Simulation summary

| crystal | symmetry | case | experimental value | method | remark | result |
|---|---|---|---|---|---|---|
| Bi14 Cr1 O24 | P1 | - | - | r²SCAN | - | ΔHf -1.37 eV atom⁻¹ |
| Ir2 O12 Y5 | C2/m | - | - | r²SCAN | - | shear elastic modulus 70 GPa; Young's modulus E 183 GPa |
| Nb2 O17 Zr6 | C2 | - | - | r²SCAN | - | flatness of the equilibrium crystal shape 1.16; sphericity of the Wulff shape 0.917 |
| O9 Sc4 Sr3 | R3 | site: Sr1 | - | an estimate of Ce³⁺'s light (PBEsol ΔSCF and a learned potential's force constants, scaled to measurement) | - | predicted energy of the 5d–4f luminescence of Ce³⁺ 2.11 eV |
| Dy1 Ga1 | Cmcm | - | ordered moment 9.8 μB (for Dy, give or take 0.2, at 3 K, by neutron diffraction) | r²SCAN+rVV10 | 4f moments left out | maximum local magnetic moment 0.09 Bohr magnetons; μ_0M_s 0.06 T; absolute value of the spin polarization at EF 37 %; energy by which FM order is favored over the best competing order 9 meV per magnetic atom |
| ordered Mg₀.₅Cd₀.₅Se | P4̄m2 | point defect Li_Mg | - | the study of a defect (r²SCAN+rVV10, against HSE06's band edges, with one trapped carrier's self-interaction removed) | - | energy of formation of the defect with the Fermi energy at the gap centre, in the growth limit that favours it 0.37 eV |
| Cl5 Cs2 In1 | Pnma | - | - | r²SCAN+rVV10 | - | magnetization M 0.00 μB/atom |
| Ag1 Cu8 Hg4 Se8 Si3 Te8 | C2 | - | - | r²SCAN+rVV10 | - | B0 59 GPa |
| Ba1 Nb1 O6 Pr1 Sr1 | P1̄ | - | - | r²SCAN+rVV10 | - | B0 139 GPa |
| Bi1 Na1 Se2 | R3̄m | - | - | r²SCAN+rVV10 | - | magnetization M 0.00 μB/atom |
| C₅H₇ON₃S·3H₂O | P1̄ | point defect Cr_C | - | the study of a defect (r²SCAN+rVV10, along one configuration coordinate) | - | full width at half height of the defect luminescence band at 300 K 0.65 eV; Huang–Rhys parameter S of the defect center 13.4 |
| Al5 Ba4 | P6₃/mmc | - | - | r²SCAN | - | shear elastic modulus 22 GPa; Young's modulus E 53 GPa |
| B90 Hf44 Ti1 | Cmmm | - | - | r²SCAN | - | magnetization M 0.00 μB/atom |
| Pd3 Se8 | R3̄ | - | - | r²SCAN+rVV10 | - | ΔHf -0.24 eV atom⁻¹ |
| Li1 Sb1 Zr1 | P4/nmm | (111) surface plane | - | r²SCAN | - | specific surface energy 0.83 J m⁻² |
| CrPt2 | I4/mmm | (001) surface | - | r²SCAN | - | adsorption energy of the undissociated H₂S molecule with the r²SCAN meta-GGA -0.51 eV |